First-principles data

AgNaIBr (space group #160) was studied in PBE, where its cell volume per atom equals 30.0 Å3/atom.

Within PBE, SnPbSSe (space group #25) is found to have a bulk modulus K of 41 GPa.

Within PBE, lanthanum lutetium oxide (space group #156) is found to have a static relative permittivity of 23.6. In experiments on LaLuO3 (perovskite, Pnma), the static permittivity is 22 (single crystal).

Within PBE, SnCd3Pt2 (space group #160) is found to have a cell volume per atom of 22.4 Å3/atom.

Ga2PAs (space group #156) was studied in PET-OMat-S (machine-learned potential), where its G_Hill equals 41.84 GPa, its Hill Young's modulus EH equals 103.8 GPa, its elastic stiffness coefficient c11 equals 126.4 GPa, its elastic stiffness coefficient c12 equals 43.88 GPa, its elastic stiffness coefficient c13 equals 26.55 GPa and its elastic stiffness coefficient c33 equals 151.6 GPa.

Rb2TeCl6 (space group Fm-3m) was studied in LDA, where its cell volume per atom equals 26.6 Å3/atom. As measured, it has a volume of 29.77 Å³/atom (diffraction).

TlZnScC2 (space group #115) (under an applied pressure of 20 GPa) was studied in PBE, where its volume change equals -18.56 %.

Within PET-OMAD-S (machine-learned potential), GaCu (space group #221) is found to have a cell volume per atom of 13.4 Å3/atom.

Within PBEsol, Ge5Si3 (space group #8) (biaxially strained by +3% in the (001) plane) is found to have a cell volume per atom of 22.7 Å3/atom.

Within CHGNet 0.3.0+D3(BJ) (machine-learned potential), CrF2 (space group P21/c) (+2.4% biaxial strain in the (100) plane, other dimensions held) is found to have a minimum optical phonon frequency ω_min at the Γ point (imaginary modes negative) of 41.74 cm⁻¹.

Within PBEsol, InCu3O2 (space group R-3m) is found to have an average DOS within approximately ±0.2 eV of the Fermi level of 0.089 states/eV per atom.

MnCs2Te2 (space group #72) (under uniaxial strain of -4.5% in the [010] direction) was studied in SCAN, where its largest single-site spin moment (m_max) equals 4.395 μ_B.

SnOS (space group #129) was studied in PET-OMat-S (machine-learned potential) (remark: without LO-TO splitting), where its top zone-centre optical mode equals 590 cm⁻¹.

Within PET-OMat-S (machine-learned potential), hcp Co (space group P63/mmc) (+1.2% biaxial strain in the (0001) plane) is found to have a cell volume per atom of 11.0 Å3/atom. In experiments on unstrained Co (P63/mmc), the volume is 11.07 Å³/atom (diffraction).

Ta3SbO10 (space group Pm) (+1.5% uniaxial strain along [010]) was studied in PBE, where its cell volume per atom equals 14.3 Å3/atom.

Within PBEsol0, Na5Cl4Br (space group #166) (biaxially strained by -2.25% in the (0001) plane) is found to have a theoretical energy band gap of 6.08 eV.